## ordered CdS₀.₅Se₀.₅ (No. 156), +0.5% uniaxial strain along [0001]
MACE-MPA-0+D3(BJ) (machine-learned potential) results
mean atomic volume: 27 A^3/atom

## Pb₄AsTe₂Br (No. 2), C2/m order
PET-OMAD-S (machine-learned potential) results
mean atomic volume: 32 A^3/atom

## SnSi4Ge5 (I-4), +2% uniaxial strain along [100]
r2SCAN meta-GGA results
mean atomic volume: 23 A^3/atom

## TlYS₂ (No. 166)
DFT (PBEsol) results
mean atomic volume: 25 A^3/atom

## WSiC₂ (No. 156), -1.2% biaxial strain in the (0001) plane
DFT (PBEsol) results
mean atomic volume: 11 A^3/atom

## YC₆ (No. 221)
DFT (PBEsol) results
mean atomic volume: 9 A^3/atom

## hcp Sn (No. 194)
BLYP results
mean atomic volume: 32 A^3/atom
measured: Sn (I41/amd): volume = 27.06 Å³/atom (298 K, diffraction)

## ordered Cd₀.₅Hg₀.₅Te (No. 156)
DFT (PBEsol) results
mean atomic volume: 34 A^3/atom

## ErSi₂ (No. 191)
CHGNet 0.3.0 (machine-learned potential) results
mean atomic volume: 19 A^3/atom

## TaS₄ (No. 124)
vdW-DF-C09 results
mean atomic volume: 18 A^3/atom

## ordered HgTe₀.₅S₀.₅ (No. 115)
BLYP results
mean atomic volume: 34 A^3/atom

## Mg4SnSeTe4 (R3m)
DFT-LDA results
mean atomic volume: 26 A^3/atom

## low-temperature Ni₃Sn₂, +1% biaxial strain in the (001) plane
DFT (PBEsol) results
mean atomic volume: 15 A^3/atom

## CuBiSCl₂ (No. 63)
r2SCAN+D3(BJ) results
mean atomic volume: 21 A^3/atom
measured: volume = 21.81 Å³/atom (diffraction)

## 4H-SiC, started as P63mc
EDIP (force field) results
mean atomic volume: 10 A^3/atom
measured: SiC (R3m): volume = 10.36 Å³/atom (diffraction)

## Cr₂As (No. 129)
PET-OMat-S (machine-learned potential) results
mean atomic volume: 13 A^3/atom
measured: volume = 13.64 Å³/atom (diffraction)